NaBaSc(BO3)2 [R-3] / r2SCAN shifted to the HSE06 gap / long-wavelength index of refraction: 1.73 / optical dielectric constant: 3.00 / RI at 589 nm: 1.75 / long-wavelength birefringence: 0.061 / birefringence at a wavelength of 589 nm: 0.065 / Abbe number (νd): 52
C26H24CuN6O6 [P-1] / r2SCAN+rVV10 shifted to the HSE06 gap / long-wavelength index of refraction: 1.73 / optical dielectric constant: 3.00 / RI at 589 nm: 1.77 / long-wavelength birefringence: 0.347 / birefringence at a wavelength of 589 nm: 0.387 / Abbe number (νd): 27
Cs5AgPoO2 [P4/mmm] / r2SCAN shifted to the HSE06 gap+SOC / long-wavelength index of refraction: 1.96 / optical dielectric constant: 3.85 / RI at 589 nm: 2.13 / long-wavelength birefringence: 0.083 / birefringence at a wavelength of 589 nm: 0.134 / energy at which direct absorption first reaches 1 per micrometre: 2.45 eV
Rb2WClF6 [P1] / r2SCAN+U shifted to the HSE06 gap / long-wavelength index of refraction: 1.52 / optical dielectric constant: 2.32 / RI at 589 nm: 1.56 / long-wavelength birefringence: 0.020 / birefringence at a wavelength of 589 nm: 0.028 / energy at which direct absorption first reaches 1 per micrometre: 2.54 eV
Pb4RhSb3O13 [R3m] / r2SCAN shifted to the HSE06 gap / long-wavelength index of refraction: 2.31 / optical dielectric constant: 5.35 / RI at 589 nm: 2.43 / long-wavelength birefringence: 0.024 / birefringence at a wavelength of 589 nm: 0.039 / energy at which direct absorption first reaches 1 per micrometre: 2.74 eV
K2LiGdCl6 [Fm-3m] / r2SCAN+rVV10 shifted to the HSE06 gap / long-wavelength index of refraction: 1.64 / optical dielectric constant: 2.69 / RI at 589 nm: 1.66 / Abbe number (νd): 51 / energy at which direct absorption first reaches 1 per micrometre: 6.25 eV / calculated absorption threshold measured from the band-gap energy: 0.08 eV
Cs3Rb(SeO3)2 [P-3m1] / r2SCAN+rVV10 shifted to the HSE06 gap / long-wavelength index of refraction: 1.69 / optical dielectric constant: 2.85 / RI at 589 nm: 1.71 / long-wavelength birefringence: 0.074 / birefringence at a wavelength of 589 nm: 0.079 / Abbe number (νd): 43
SrZn(SO4)2 [R-3] / r2SCAN shifted to the HSE06 gap / long-wavelength index of refraction: 1.68 / optical dielectric constant: 2.84 / RI at 589 nm: 1.70 / long-wavelength birefringence: 0.015 / birefringence at a wavelength of 589 nm: 0.015 / Abbe number (νd): 80
C20H38N2O8 [P-1] / r2SCAN+rVV10 shifted to the HSE06 gap / long-wavelength index of refraction: 1.60 / optical dielectric constant: 2.55 / RI at 589 nm: 1.61 / long-wavelength birefringence: 0.070 / birefringence at a wavelength of 589 nm: 0.077 / Abbe number (νd): 62
FeIn2S4 [I-42m] / r2SCAN+rVV10 shifted to the HSE06 gap / long-wavelength index of refraction: 2.30 / optical dielectric constant: 5.30 / RI at 589 nm: 2.43 / long-wavelength birefringence: 0.053 / birefringence at a wavelength of 589 nm: 0.070 / energy at which direct absorption first reaches 1 per micrometre: 2.49 eV [measured: FeIn2S4 (alloy, Fd-3m): electronic permittivity 6.8 (far-infrared reflectivity at room temperature)]
NaLaCdBr6 [P-31c] / r2SCAN+rVV10 shifted to the HSE06 gap / long-wavelength index of refraction: 1.87 / optical dielectric constant: 3.50 / RI at 589 nm: 1.92 / long-wavelength birefringence: 0.025 / birefringence at a wavelength of 589 nm: 0.029 / Abbe number (νd): 26
ZrGeTe3 [Pnma] / r2SCAN+rVV10 shifted to the HSE06 gap / long-wavelength index of refraction: 3.99 / optical dielectric constant: 15.9 / RI at 589 nm: 3.97 / long-wavelength birefringence: 0.688 / birefringence at a wavelength of 589 nm: 1.153 / energy at which direct absorption first reaches 1 per micrometre: 0.44 eV